Calculated properties

DFT (PBEsol) predicts that V₄InC₂As (space group P6̄m2) has a density of states within about 0.4 eV of the Fermi level of 0.615 states/eV per atom. DFT-LDA gives Hf2VS3Se3 (space group Cm) (remark: doubtful: it includes the strain energy of another functional's geometry) a formation energy of -1.28 eV per atom. r²SCAN+SOC predicts that the (001) surface of Ca2PtAs2 (space group C2/m) (9.6 Å film) (remark: doubtful: it includes the strain energy of another functional's geometry) has a surface energy of 0.59 J/m². HSE06+D3(BJ) gives the neutral sulfur vacancy (V_{S}) in AlSBr (space group C2/m) (36 atoms/cell) a calculated widest gap near the Fermi level of 3.258 eV and a calculated gap between filled and empty levels of 3.258 eV. DFT-LDA gives MgMnGe (space group P4/nmm) a density of states within about 0.2 eV of the Fermi level of 0.525 states/eV per atom, a spin polarisation near the Fermi level of -25.62 % and a largest spin moment on one atom of 2.346 μB. When it is measured, the ordered moment is 3.3 μB (powder, for Mn, 2 K, neutron diffraction). OFR2 gives a rhenium-on-silicon substitution (Re_{Si}) in HP3-silicon disulfide (1 of 8 replaced) a net spin moment of the cell of 0.999 μB, a largest spin moment on one atom of 0.624 μB and a median energy of the optical transitions of 5.732 eV. hybrid DFT (HSE06) gives the (112̄0) Cr₂TaNbC₄ surface (space group R3̄m) (6.1 Å thick film) (remark: doubtful: it includes the strain energy of another functional's geometry) a surface energy of 3.43 J/m². DFT (r2SCAN) gives a boron-on-mercury substitution (B_{Hg}) in cinnabar-type mercury selenide (1 of 12 replaced) a substitution energy of 1.90 eV. MS-PBEl gives the (001) TaNb₂ surface (space group I4/mmm) (19.7 Å thick film) a density of states within about 0.2 eV of the Fermi level of 1.247 states/eV per atom. hybrid DFT (HSE06) predicts that the (112̄0) TiNbC surface (space group R3m) (6.2 Å thick film) has a work function of 3.09 eV. DFT (PBEsol) gives S substituting for B in Mn5B2Ge (space group Fmmm) (1 in 8) a density of states within about 0.4 eV of the Fermi level of 0.897 states/eV per atom, a spin polarisation near the Fermi level of 17.80 %, a net spin moment of the cell of 30.86 μB and a largest spin moment on one atom of 1.703 μB. DFT (PBEsol) predicts that MnFe₂Pd₄Ni₅ (space group P4/mmm) has a density of states within about 0.4 eV of the Fermi level of 0.886 states/eV per atom, a spin polarisation near the Fermi level of -38.22 %, a shear modulus (Hill average) of 92.34 GPa, a Young's modulus (Hill average) of 241.2 GPa, an elastic constant C11 of 290.5 GPa and an elastic constant C12 of 161.1 GPa. hybrid DFT (HSE06) gives MgCdSn₂F₁₂ (space group I4/mmm) a calculated band gap of 1.34 eV. DFT (PBEsol) predicts that the neutral strontium vacancy (V_{Sr}) (16-fold site) in SrPd₂Ga (space group R3̄m) (48 atoms/cell) has a density of states within about 0.4 eV of the Fermi level of 0.397 states/eV per atom. DFT (PBEsol) gives a manganese-on-chromium substitution (Mn_{Cr}) in chromium gallium carbide MAX phase (1 of 16 replaced) a density of states within about 0.4 eV of the Fermi level of 0.879 states/eV per atom, a spin polarisation near the Fermi level of 0.51 %, a net spin moment of the cell of 0.935 μB and a largest spin moment on one atom of 1.350 μB. r²SCAN+SOC gives the (100) TaNb₂Ge₂ surface (space group P4/mbm) (3.4 Å thick film) (remark: doubtful: it includes the strain energy of another functional's geometry) a surface energy of 2.42 J/m². rev-vdW-DF2 predicts that a silicon-on-germanium substitution (Si_{Ge}) (next to 1 Ge and 4 Rh) in Y₂IrRh₃Ge₄ (space group C222) (1 of 12 replaced) (remark: doubtful: it includes the strain energy of another functional's geometry) has a substitution energy of -0.72 eV. DFT (PBEsol) gives the neutral oxygen vacancy (V_{O}) (site 1 of 4) in Gd₃BiO₇ (space group Cmcm) (44 atoms/cell) a net spin moment of the cell of 84 μB and a largest spin moment on one atom of 6.863 μB. DFT (PBEsol) gives the neutral bromine vacancy (V_{Br}) in YTlGeBr₆ (space group P312) (27-atom supercell, elemental reference states) a formation energy of 3.20 eV. hybrid DFT (HSE06) predicts that the (101̄0) SrPdIn surface (space group P6̄2m) (19.6 Å thick film) (remark: doubtful) has a density of states within about 0.2 eV of the Fermi level of 0.457 states/eV per atom. DFT (PBEsol) gives CsMgInAs₂ (space group C2/m) an electron effective mass of 0.15 electron masses. optB88-vdW gives the (110) Ca₂YAg surface (space group P4mm) (7.7 Å thick film) a work function of 2.89 eV. r²SCAN+D3(BJ)-ATM gives ZnIn₂GeN₄ (space group I4̄2m) (remark: doubtful: it includes the strain energy of another functional's geometry) a formation energy of -0.20 eV per atom. DD-r²SCANH gives Ba₃SiS₅ (space group P4̄3m) an onset of strong absorption (10 per μm) of 4.977 eV, a reflectance at 589 nm of 11.58 %, a refractive index at 589 nm of 2.032, an extinction coefficient at 589 nm of 0.000, a refractive index at 193 nm of 2.466 and an extinction coefficient at 193 nm of 0.564. r²SCAN+rVV10 predicts that the neutral magnesium vacancy (V_{Mg}) (site 1 of 3) in Mg₃CdZn₂Te₆ (space group Cm) (36 atoms/cell) has a calculated widest gap near the Fermi level of 1.913 eV and a calculated gap between filled and empty levels of 0.000 eV. GFN1-xTB (tight binding) gives Zr₄Se₇S (space group R3m) a shear modulus (Hill average) of 14.26 GPa, a Young's modulus (Hill average) of 36.24 GPa, an energy of mixing from ZrS2 and ZrSe2 in the Fd-3m structure of -13.71 meV/atom, a Poisson's ratio (Hill average) of 0.270, a longitudinal speed of sound in a polycrystal of 2.999 km/s and a transverse speed of sound in a polycrystal of 1.683 km/s. DFT (PBEsol) gives the neutral oxygen vacancy (V_{O}) (3-fold site) in calcium titanate (CaTiO₃) (space group Imma) (40-atom supercell, elemental reference states) a formation energy of 5.43 eV. DFT (PBEsol) predicts that the neutral lanthanum vacancy (V_{La}) in LaNi₂Si₂ (space group P4/nmm) (30 atoms/cell) has a density of states within about 0.4 eV of the Fermi level of 0.621 states/eV per atom. hybrid DFT (HSE06) gives a manganese-on-chromium substitution (Mn_{Cr}) in HCrO₂ (space group Pc) (1 of 12 replaced) a calculated gap between filled and empty levels of 2.596 eV, a net spin moment of the cell of 1 μB and a largest spin moment on one atom of 3.467 μB. DFT (PBEsol) predicts that the (010) Cd₅Se₃Te₂ surface (space group R3m) (4.4 Å thick film) has an ionization energy of 5.58 eV. DFT (PBEsol) gives Pd8NiPt3 (space group P1) a calculated band gap of 0.00 eV. DFT (r2SCAN) gives the neutral phosphorus vacancy (V_{P}) in pyrite-type platinum diphosphide (supercell of 24 atoms, under phosphorus-rich conditions) a formation energy of 3.77 eV.